We ran optB88-vdW on the titanium selenide TiSe2 (P6_3mc) (-0.8% (0001) biaxial strain) (remark: without LO-TO splitting) and found that its highest zone-center phonon is 304 cm⁻¹.
When B2Cl3I3 (Pm) (at 1.5 GPa) is calculated with rVV10, the lowest optical phonon at the zone centre (negative if imaginary) is 32.58 cm⁻¹.
We ran Stillinger-Weber (force field) on Zn5S2Te3 (I-4m2) and found that its volume is 24.9 Å³ per atom.
We ran MACE-MPA-0 (machine-learned potential) on HfSiO4 (P63mc) (on the lattice of TiSiO4) and found that its lowest optical phonon at the zone centre (negative if imaginary) is -234.9 cm⁻¹.
We ran DFT (PBEsol) on the potassium lithium palladium fluoride KLiPdF6 (P312) and found that its bulk modulus is 28 GPa.
When Ga2O3 (R3m) is calculated with r2SCAN meta-GGA, the shear modulus (Hill average) is 83.51 GPa, the Young's modulus (Hill average) is 221.5 GPa, the energy relative to the C2/m structure is 82.54 meV/atom, the Poisson's ratio (Hill average) is 0.326 and the longitudinal speed of sound in a polycrystal is 7.308 km/s. Experiment gives Ga2O3 (C2/m) a shear modulus of 79.9 GPa (single crystal, resonant ultrasound spectroscopy) and a Poisson's ratio of 0.31 (single crystal, resonant ultrasound spectroscopy). Experiment gives Ga2O3 (β, C2/m) a Young's modulus of 228 GPa (single crystal).
When Ge3Si7 (Imm2) is calculated with r2SCAN meta-GGA, the hole mass (harmonic mean over directions) is 0.191 m_e.
We ran r2SCAN meta-GGA on the yttrium copper arsenide YCuAs (P-6m2) and found that its phonon-limited resistivity at 300 K is 42.8 μΩ cm.
We ran HSE06 hybrid DFT on the Pd-In-Ga compound Pd2InGa (P4/mmm) (remark: without LO-TO splitting) and found that its highest zone-center phonon is 174 cm⁻¹.
When KGaBr3 (C2/m) (on the lattice of RbGaBr3) is calculated with r2SCAN meta-GGA, the mean distance to the nearest neighbour is 2.612 Å and the mean distance from the K site to its 9 nearest neighbours is 3.691 Å.
When the sodium scandium oxide NaScO2 (I-42d) is calculated with HISS, the computed band gap is 6.28 eV.
When antiperovskite Ca3SnO (-0.75% (111) biaxial strain) is calculated with HSE06 hybrid DFT, the volume is 22.2 Å³ per atom. When unstrained Ca3SnO (Pm-3m) is measured, the volume is 22.59 Å³/atom (diffraction).